Simulation summary

crystal  space group  case  method  remark  result  experimental value
sarcopside Fe3P2O8  P21/c  -  PBE+U  -  volume per atom 12.1 A^3/atom  volume 11.48 Å³/atom (10 K, diffraction)
orthorhombic CoFe3Ni2P3  No. 38  -  PBEsol  -  electronic density of states at the Fermi level N(E_F) 0.849 states/eV per atom; spin polarisation of the electronic states near the Fermi level -77.95 %; maximum atom-resolved spin moment 1.685 μB  -
rhombohedral Lu4O9Y2  No. 146  -  PBEsol  -  volume per atom 12.7 A^3/atom  -
tetragonal ordered MgSn0.5Si0.5N2  No. 82  under biaxial strain of +0.75% in the (100) plane  PBE  -  volume per atom 12.6 A^3/atom  -
Si2As3PO14  P1  -1% biaxial strain in the (001) plane  RPBE  -  reciprocal of the direction-averaged inverse hole effective mass 2.492 m_0  -
2H-MoTe2  P63/mmc  +0.75% biaxial strain in the (0001) plane  rev-vdW-DF2  -  reciprocal of the direction-averaged inverse hole effective mass 1.393 m_0; elastic strain energy 1.234 meV per atom; direction-averaged in-plane stress σ_ip (positive for tension) 1.103 GPa  -
Ga3AsSb2  I-4m2  -1.2% uniaxial strain along [001]  PBEsol  doubtful: the differences between the cells may be largely numerical noise or rounding; without LO-TO splitting  highest-frequency Γ mode without LO–TO splitting 237 cm⁻¹  -
cubic CoFe  No. 221  +3% [111] uniaxial strain, lateral dimensions fixed  PBEsol  -  magnetization M 2.24 μ_B/atom  unstrained CoFe (CsCl type (B2), Pm-3m): saturation moment per atom 2.35 μB (atomically ordered)
BaSnHf2O6  Pmm2  +0.8% biaxial strain in the (001) plane  r²SCAN  -  cell length a 4.177 Å; lattice constant b 8.352 Å; lattice constant c 4.141 Å; calculated density 8.149 g/cc; mean NN distance 2.162 Å; minimum first-shell coordination distance d_min of O 2.001 Å  -
cubic Cl6CsPtRb  No. 216  3 GPa  revPBE  -  theoretical bandgap energy 1.71 eV  -
tetragonal Ru2TaTi  No. 123  -  MACE-MPA-0 (machine-learned potential)  -  minimum optical phonon frequency ω_min at the Γ point (imaginary modes negative) 99.41 cm⁻¹  -
monoclinic NiPdSi2  No. 11  -  PBEsol  -  minimum first-shell coordination distance d_min of Pd 2.429 Å; maximum distance from Pd to its first-shell neighbors 2.833 Å  -
trigonal AlAs3GaIn  No. 156  -  PBE  -  elastic stiffness constant C44 30.01 GPa  -
MnP-type nickel monosilicide  -  (001) biaxial strain, ε_∥ = +2%, ε_⊥ = 0  PET-OMAD-S (machine-learned potential)  -  elastic strain energy 12.02 meV per atom; direction-averaged in-plane stress σ_ip (positive for tension) 7.726 GPa  -
Ag3Se2  P-421m  -  PBE  -  mean density of states in a window of roughly ±0.2 eV centred on E_F 0.869 states/eV per atom  -
Te  Pm-3m  -  LDA  -  cell length a 3.140 Å; calculated density 6.844 g/cc; mean NN distance 3.140 Å; minimum first-shell coordination distance d_min of Te 3.140 Å; maximum distance from Te to its first-shell neighbors 3.140 Å  Te (A8, P3121): density 6.23 g/cm³ (X-ray)